Formula, Space group, Functional, Calculated band gap [eV], experiment
trigonal V(OH)2, P-3m1, HSE06+D3, 2.7, -
Ba2PdO3, Immm, r²SCANh, 1.2, -
CrVO4-type gallium phosphate, Cmcm, DFT-HSE06, 5.3, GaPO4 (P3121): band gap = 7.1 eV
tetragonal NaBrF4 (sodium tetrafluorobromate), I4/mcm, DD-r²SCANH with spin-orbit coupling, 7.4, -